Computed values

Within MACE-MPA-0 (machine-learned potential), orthorhombic Mg3CO (space group #67) (remark: without LO-TO splitting) is found to have a highest optical phonon frequency at Γ of 570 cm-1.
hexagonal close-packed Li was studied in DFT-PBEsol (remark: without LO-TO splitting), where its highest optical phonon frequency at Γ equals 320 cm-1.
Within DFT-r2SCAN, 2H-Ag (remark: without LO-TO splitting) is found to have a highest optical phonon frequency at Γ of 166 cm-1.
B2NAs (space group P-4m2) was studied in MACE-MPA-0+D3(BJ) (machine-learned potential) (remark: doubtful: it relaxed to a cell whose proportions differ from the given one's by over 8%; without LO-TO splitting), where its highest optical phonon frequency at Γ equals 786 cm-1.
orthorhombic B3PAs2 (space group #44) (ε_biax = +1.6% in the (100) plane) was studied in GFN1-xTB (tight binding) (remark: without LO-TO splitting), where its highest optical phonon frequency at Γ equals 716 cm-1.
Within PET-OMat-S (machine-learned potential), tetragonal YSc4InN6 (yttrium scandium indium nitride) (space group #99) (remark: without LO-TO splitting) is found to have a highest optical phonon frequency at Γ of 627 cm-1.
Within MACE-MPA-0 (machine-learned potential), cubic NbNiSi (niobium nickel silicide) (space group #216) (remark: without LO-TO splitting) is found to have a highest optical phonon frequency at Γ of 296 cm-1.
Within DFT-r2SCAN, TiSi (space group Pm-3m) (at 1.5 GPa) (remark: without LO-TO splitting) is found to have a highest optical phonon frequency at Γ of 280 cm-1.
ε-FeSi (space group #198) (+1.6% (001) biaxial strain, out-of-plane dimension fixed) was studied in DFT-PBEsol (remark: without LO-TO splitting), where its highest optical phonon frequency at Γ equals 462 cm-1. As measured, unstrained FeSi (cubic B20, P213) has a highest zone-centre phonon of 454 cm⁻¹ (single crystal, 4 K, far-infrared reflectivity).
Within DFT-PBE, rhombohedral SiO2 (space group #155) (remark: without LO-TO splitting) is found to have a highest optical phonon frequency at Γ of 1122 cm-1. Experimentally, SiO2 (rutile (stishovite), P42/mnm) has a highest zone-centre phonon of 967 cm⁻¹ (Raman scattering).
rhombohedral GeBi2Te4 (space group #166) (pressure: 4 GPa) was studied in rVV10 (remark: without LO-TO splitting), where its highest optical phonon frequency at Γ equals 152 cm-1. In the lab, GeBi2Te4 (R-3m) at ambient pressure shows a highest zone-centre phonon of 152 cm⁻¹ (single crystal, 300 K, Raman scattering).
Within MACE-MPA-0 (machine-learned potential), Fe3Al (space group Fm-3m) (remark: without LO-TO splitting) is found to have a highest optical phonon frequency at Γ of 330 cm-1.
trigonal ordered In0.5Ga0.5S (space group #164) (ε_biax = +0.75% in the (0001) plane) was studied in PBE+D3(BJ) (remark: without LO-TO splitting), where its highest optical phonon frequency at Γ equals 318 cm-1.
tetragonal ordered PbS0.5Se0.5 (space group #123) (+1% uniaxial deformation along [001]) was studied in DFT-PBEsol (remark: without LO-TO splitting), where its highest optical phonon frequency at Γ equals 92 cm-1.
trigonal NiZnSn2 intermetallic (space group #164) (ε_biax = -2% in the (0001) plane) was studied in DFT-PBE (remark: without LO-TO splitting), where its highest optical phonon frequency at Γ equals 205 cm-1.
monoclinic Hf3ZrCN3 (space group #6) was studied in PET-OMAD-S (machine-learned potential) (remark: without LO-TO splitting), where its highest optical phonon frequency at Γ equals 692 cm-1.
Within EAM (force field), tetragonal Pt2Co3Ni3 intermetallic (space group #99) (remark: without LO-TO splitting) is found to have a highest optical phonon frequency at Γ of 283 cm-1.
Within DFT-PBEsol, tetragonal SnZrSi2O8 (space group #119) (at the lattice parameters of SnGeSi2O8) (remark: without LO-TO splitting) is found to have a highest optical phonon frequency at Γ of 1107 cm-1.
tetragonal Al3P2As (space group #119) was studied in DFT-r2SCAN (remark: without LO-TO splitting), where its highest optical phonon frequency at Γ equals 449 cm-1.
zincblende AlSb was studied in PBE+D3(BJ) (remark: without LO-TO splitting), where its highest optical phonon frequency at Γ equals 317 cm-1. In experiments on it, the highest zone-centre phonon is 319 cm⁻¹ (infrared reststrahlen reflectivity).
A sheet of MoSe2 (-2.4% uniaxial strain in its plane, at right angles to a shortest lattice vector) was studied in DFT (LDA) (remark: without LO-TO splitting), where its highest optical phonon frequency at Γ equals 361 cm-1.
tetragonal ordered In0.5Al0.5Sb (space group #115) was studied in DFT-PBEsol (remark: without LO-TO splitting), where its highest optical phonon frequency at Γ equals 309 cm-1.
Within PET-MAD-S 1.6 (machine-learned potential), monoclinic LiPSe2 (space group #8) (remark: without LO-TO splitting) is found to have a highest optical phonon frequency at Γ of 401 cm-1.
Within DFT (LDA), 4H-Ge (space group #194) (remark: without LO-TO splitting) is found to have a highest optical phonon frequency at Γ of 296 cm-1. Experimentally, Ge (diamond, Fd-3m) has a highest zone-centre phonon of 300.6 cm⁻¹ (Raman).
tetragonal NbTi3Al4 intermetallic (space group #123) was studied in PET-OMAD-S (machine-learned potential) (remark: without LO-TO splitting), where its highest optical phonon frequency at Γ equals 319 cm-1.
SC16 GaAs (space group #205) (pressure: 4 GPa) was studied in revPBE (remark: doubtful; without LO-TO splitting), where its highest optical phonon frequency at Γ equals 255 cm-1. When GaAs (F-43m) at ambient pressure is measured, the highest zone-centre phonon is 269.1 cm⁻¹ (polycrystal, 295 K, micro-Raman).
Within MACE-MPA-0 (machine-learned potential), monoclinic ordered WGe0.5Si1.5 (space group #8) (remark: without LO-TO splitting) is found to have a highest optical phonon frequency at Γ of 381 cm-1.
Within PET-OMat-S (machine-learned potential), cuprite (Cu2O) (remark: without LO-TO splitting) is found to have a highest optical phonon frequency at Γ of 618 cm-1. As measured, Cu2O (Pn-3m) has a highest zone-centre phonon of 605 cm⁻¹ (cuprite, single crystal, infrared reflectance with Kramers-Kronig transformation).
rhombohedral TaNb2N3 (tantalum niobium nitride) (space group #155) (ε_biax = -2% in the (0001) plane) was studied in PET-MAD-S 1.6 (machine-learned potential) (remark: without LO-TO splitting), where its highest optical phonon frequency at Γ equals 610 cm-1.
monoclinic Ca2Mg4SbBi3 (space group #8) was studied in DFT (LDA) (remark: doubtful; without LO-TO splitting), where its highest optical phonon frequency at Γ equals 289 cm-1.
tetragonal WCrN (tungsten chromium nitride) (space group #129) was studied in PET-OMat-S (machine-learned potential) (remark: without LO-TO splitting), where its highest optical phonon frequency at Γ equals 548 cm-1.
Within PET-OMat-S (machine-learned potential), hexagonal NbCrN2 (niobium chromium nitride) (space group #187) (remark: without LO-TO splitting) is found to have a highest optical phonon frequency at Γ of 620 cm-1.